Calculated properties

compound, symmetry, case, theory, remark, result, experimental value
Ti4CuO2, Cmcm, -, r2SCAN, -, elongation of the equilibrium shape 1.05; flatness of the equilibrium shape 1.04; share of the equilibrium shape on its main form of face 31 %; mean surface energy of the equilibrium shape 1.87 J/m²; formation energy of a 5 nm particle -1.482 eV per atom; sphericity of the equilibrium shape 0.94, -
HfSi2O6, #15, (110) facet, r2SCAN, -, ionization potential 7.21 eV, -
ramsdellite TiO2, Pnma, -, r2SCAN+U, -, shear modulus 59 GPa; Young's modulus 146 GPa, "TiO2 (P42/mnm): Young's modulus = 285.1 GPa (Hill average of measured elastic constants); TiO2 (rutile, P42/mnm): shear modulus = 111 GPa"
Hf2N2Te, Immm, -, HSEsol, -, energy of formation -1.62 eV per atom, -
Pd15CuBeBi7, #1, -, r2SCAN, -, volume 18.0 Å³ per atom, -
Sr4ON2, #10, -, r2SCAN, -, density 4.30 g/cm³; energy above competing phases 115 meV/atom; cohesive energy 4.02 eV/atom; states at Fermi level 0.25 per eV per atom, -
Na5In2Ga3O10, #2, (132) facet, r2SCAN+rVV10, -, ionization potential 5.23 eV, -
Mg4InSbTe4, #36, -, HSE06, -, computed band gap 2.23 eV, -
ZnBe4S5, Cmc21, -, r2SCAN, -, energy of formation -1.16 eV per atom, -
Li4Zn2GaAsS8, #5, -, r2SCAN+rVV10, -, net moment 0.00 μB per atom, -
AgZn2AlTe4, #121, -, r2SCAN+rVV10, -, computed least direct gap 1.62 eV, -
Y5Bi2InS12, #15, -, HSE06, -, volume 25.8 Å³ per atom, -
W2FeNiB2, #31, (120) facet, r2SCAN, -, surface energy 3.03 J/m², -
Ti6Nb2N8Te, #65, -, r2SCAN, -, volume 12.7 Å³ per atom, -
Li7TaO6, #2, -, HSE06, -, computed least direct gap 6.30 eV, -
InNHF, P-3m1, -, HSE06+D3, -, energy of formation -0.97 eV per atom, -
AuPO3, P21/c, -, HSE06, -, computed band gap 4.00 eV, -
HgIn2GaSnP5, #20, -, r2SCAN+rVV10, -, density 5.32 g/cm³; energy above competing phases 28 meV/atom; cohesive energy 3.26 eV/atom, -
Au4Cd2In, #139, -, r2SCAN, with spin-orbit coupling, energy above competing phases 55 meV/atom, -
epsilon-Bi2O3, -, -, a fit to the RPA's screening (on r2SCAN's bands), -, inverse range of the screening 1.26 Å⁻¹, -
CaYScO4, #62, -, r2SCAN, -, volume 12.7 Å³ per atom, -
Ta2WAu, #129, -, r2SCAN, -, energy of formation -0.13 eV per atom, -
LiAlGeTe4, I-4, -, r2SCAN, -, shear modulus 11 GPa; Young's modulus 28 GPa, -
Ni24Ru3OsZn4, P4/mmm, -, r2SCAN, -, shear modulus 96 GPa; Young's modulus 248 GPa, -